Q: What does r2SCAN meta-GGA give for CoCu₆ (space group R3̄m, no. 166)?
A: The formation energy is 0.04 eV/atom.

Task: estimate the DFT (PBEsol) result for Y₆Ir₃CoNi₂Zn₃ (space group Imm2, no. 44).
Answer: formation energy -0.60 eV/atom

Task: estimate the MACE-MPA-0 (machine-learned potential) result for C54 titanium digermanide (space group Fddd, no. 70).
Answer: formation energy -0.43 eV/atom

Task: estimate the r2SCAN meta-GGA result for Pd₃Au₈ (space group C2/m, no. 12).
Answer: formation energy -0.10 eV/atom

Q: What does DFT-LDA give for T-yttrium orthoniobate (remark: doubtful: it includes the strain energy of another functional's geometry)?
A: The formation energy is -3.58 eV/atom.

Task: estimate the r2SCAN meta-GGA result for HgSe (mercuric selenide) (space group Pmn2₁, no. 31) (remark: doubtful: it includes the strain energy of another functional's geometry).
Answer: formation energy -0.17 eV/atom
Measurements on HgSe (F-43m) find a formation enthalpy of -46 kJ/mol, or -0.24 eV/atom (298 K, thermochemical tables).

Q: What does r2SCAN meta-GGA give for Ti₃Rh₃Pt₃Cu₂Pd (space group P1̄, no. 2)?
A: The formation energy is -0.75 eV/atom.

Q: What does DFT (PBEsol) give for Y₂Sc₂Cu₄O₄Te₃Se (space group I4mm, no. 107)?
A: The formation energy is -1.83 eV/atom.

Task: estimate the BEEF-vdW result for Ca₃PdIn₃Sn₂ (space group P6̄2m, no. 189) (remark: doubtful: it includes the strain energy of another functional's geometry).
Answer: formation energy -0.54 eV/atom

Q: What does SevenNet-0 (machine-learned potential) give for Cs₄IrO₄ (space group C2/m, no. 12)?
A: The formation energy is -1.19 eV/atom.

Task: estimate the r2SCAN+D3(BJ) result for ordered As₂S₁.₅Te₁.₅ (space group Cm, no. 8) (remark: doubtful: it includes the strain energy of another functional's geometry).
Answer: formation energy -0.03 eV/atom

Task: estimate the PET-MAD-S 1.6 (machine-learned potential) result for VWMoPd (space group I4mm, no. 107).
Answer: formation energy -0.07 eV/atom

Task: estimate the DFT (PBEsol) result for W₂Cu₃Pt₉Ni₂ (space group Fmm2, no. 42).
Answer: formation energy -0.14 eV/atom

Q: What does r2SCAN+rVV10 give for Y4PdNi (space group C2/c)?
A: The formation energy is -0.38 eV/atom.

Q: What does WC give for CsCNSe (space group Pnma, no. 62) (remark: doubtful: it includes the strain energy of another functional's geometry)?
A: The formation energy is -0.38 eV/atom.

Task: estimate the r2SCAN+rVV10 result for Pd₆CuAs (space group I4/mmm, no. 139).
Answer: formation energy -0.19 eV/atom